First-principles data

PW91+SOC gives SnO$_{2}$ (space group P6$_{2}$22, no. 180) a calculated band gap of 2.0 eV. Measurements on SnO2 (rutile, P42/mnm) find a band gap of 3.7 eV.

LDA predicts that RbMgHBr2 (space group Pmmm) has a volume of 23 Å³/atom.

SevenNet-0+D3(BJ) (machine-learned potential) predicts that Lu4P2O3 (space group P-6m2) (remark: without LO-TO splitting) has a highest zone-center phonon frequency of 568 cm-1.

r2SCAN predicts that NbW$_{2}$CN$_{2}$ (space group Cm, no. 8) (Cm order with 44% unlike pairs) has a density of states within about 0.4 eV of the Fermi level of 0.359 states/eV per atom and an energy relative to the Pm order of -1.734 meV/atom.

PBE predicts that chalcopyrite CuInSe2 (space group I-42d) (+1% uniaxial strain along [001]) (remark: doubtful) has a uniaxial stress, positive in tension of 0.312 GPa.

r2SCAN predicts that CsTlOs4O12 (space group I-4m2) has a density of states within about 0.4 eV of the Fermi level of 0.528 states/eV per atom.

PBE+D3(BJ) predicts that InLiPCl (space group R3m, no. 160) (at 8 GPa) (remark: without LO-TO splitting) has a highest zone-center phonon frequency of 326 cm-1.

PBE+D3(BJ) predicts that Sn2PtSe6 (space group P-3m1) (at 3 GPa) has a change in volume of -6.122 %.

EAM (force field) gives Al$_{2}$Mo (space group P4/mmm, no. 123) (-0.75% biaxial strain in the (001) plane) (remark: without LO-TO splitting) a highest zone-center phonon frequency of 263 cm-1.

PBEsol predicts that CoHfSi$_{2}$ (space group Pmmm, no. 47) has a density of states within about 0.2 eV of the Fermi level of 0.572 states/eV per atom and a mean Fermi velocity of 4.112 10⁵ m/s.

MACE-MPA-0 (machine-learned potential) predicts that MgBe$_{3}$O$_{4}$ (space group Pm, no. 6) has a lowest optical phonon at the zone centre (negative if imaginary) of 219.1 cm⁻¹.

PBEsol predicts that a 2D form of Mo$_{3}$Se$_{4}$ has a work function of 4.8 eV.

PBEsol predicts that a 2D form of FePTe$_{3}$ (+4% uniaxial strain in its plane, at right angles to a shortest lattice vector) has an ionization energy of 4.8 eV.

PBEsol predicts that rocksalt TlCl (space group Fm-3m, no. 225) has a mean electron effective mass of 0.32 m_e. When TlCl (Pm-3m) is measured, the electron mass is 0.56 m_e (polaron mass, low temperature, cyclotron resonance).

PBE predicts that AlGaCu$_{2}$S$_{4}$ (space group I-4, no. 82) (+2.25% biaxial strain in the (001) plane) has a volume of 20 Å³/atom.

PBEsol predicts that La2NiTiO6 (space group P4/mmm) (at 6 GPa) (remark: doubtful) has a largest spin moment on one atom of 0.206 μB. As measured, La2NiTiO6 (P21/c) at ambient pressure has an ordered moment of 2.05 μB (for Ni, 1.5 K, neutron powder diffraction).

PBE+D3 predicts that double perovskite Cs2CuBiCl6 (space group Fm-3m) (at 4 GPa) has a volume of 27 Å³/atom.

PBEsol predicts that Pb2Mn2PAs (space group Pmm2) has a volume of 20 Å³/atom.

PET-OMat-S (machine-learned potential) gives Ag$_{3}$Pd (space group I4/mmm, no. 139) a lowest optical phonon at the zone centre (negative if imaginary) of 113.8 cm⁻¹.

PBEsol predicts that PbCd3S2Se2 (space group Cm) has a mean electron effective mass of 0.29 m_e.

SCAN gives ZnCuO$_{2}$ (space group P3m1, no. 156) a density of states within about 0.2 eV of the Fermi level of 0.670 states/eV per atom and a mean Fermi velocity of 2.144 10⁵ m/s.

PBE+U predicts that V$_{2}$Rb$_{2}$Cs$_{4}$O$_{7}$ (space group P2$_{1}$/c, no. 14) has a volume of 24 Å³/atom.

PET-OMat-S (machine-learned potential) gives FeIn2S4 (space group Fd-3m) (+2.4% uniaxial strain along [001]) an energy relative to the unstrained cell of 2.292 meV/atom and a uniaxial stress, positive in tension of 1.407 GPa.

mBJ gives GaN (space group P6$_{3}$/mmc, no. 194) (at 1.5 GPa) a calculated band gap of 2.5 eV. Measurements on GaN (hexagonal) at ambient pressure find a band gap of 3.4 eV (298 K, direct, approximate).

MACE-MPA-0 (machine-learned potential) predicts that SnZr$_{2}$Hf$_{2}$Se$_{10}$ (space group R-3m, no. 166) (remark: doubtful: it relaxed to a cell whose proportions differ from the given one's by over 8%) has an elastic constant C44 of 15.53 GPa.

PBEsol gives InSc$_{4}$N$_{5}$ (space group R-3m, no. 166) (+2% biaxial strain in the (0001) plane) a hole mass (harmonic mean over directions) of 0.591 m_e, an energy relative to the unstrained cell of 12.70 meV/atom and a mean in-plane stress, positive in tension of 8.801 GPa.

PET-OMAD-S (machine-learned potential) predicts that CuAgN (space group Cmce, no. 64) (remark: doubtful: it relaxed to a cell whose proportions differ from the given one's by over 8%) has a bulk modulus of 112 GPa.

GFN1-xTB (tight binding) gives MoZrS$_{4}$ (space group P-6m2, no. 187) (remark: doubtful: it relaxed to a cell whose proportions differ from the given one's by over 8%) an elastic constant C33 of 75.89 GPa, an elastic constant C44 of 7.28 GPa and a Poisson's ratio (Hill average) of 0.331.

AM05 predicts that MnFePdNi5 (space group Amm2) has a calculated band gap of 0.0 eV.

r2SCAN predicts that Bi$_{2}$AlGa (space group P3m1, no. 156) (on the lattice of GaAlSb2) has an elastic constant C44 of 19.91 GPa, a Poisson's ratio (Hill average) of 0.330, a longitudinal speed of sound in a polycrystal of 3.704 km/s, a transverse speed of sound in a polycrystal of 1.864 km/s and an elastic Debye temperature of 202.2 K.

PBEsol gives Au (at 4 GPa) a density of states within about 0.2 eV of the Fermi level of 0.279 states/eV per atom, a mean Fermi velocity of 13.49 10⁵ m/s and a melting point of 1328 K. When Au (Fm-3m) at ambient pressure is measured, the melting point is 1336 K (99.9% Au).

PET-OMat-S (machine-learned potential) gives AlGaInAs$_{3}$ (space group P3m1, no. 156) an elastic constant C44 of 28.35 GPa, a Poisson's ratio (Hill average) of 0.264, a Vickers hardness (empirical estimate) of 4.815 GPa, a longitudinal speed of sound in a polycrystal of 4.591 km/s, a transverse speed of sound in a polycrystal of 2.601 km/s and an elastic Debye temperature of 292.1 K.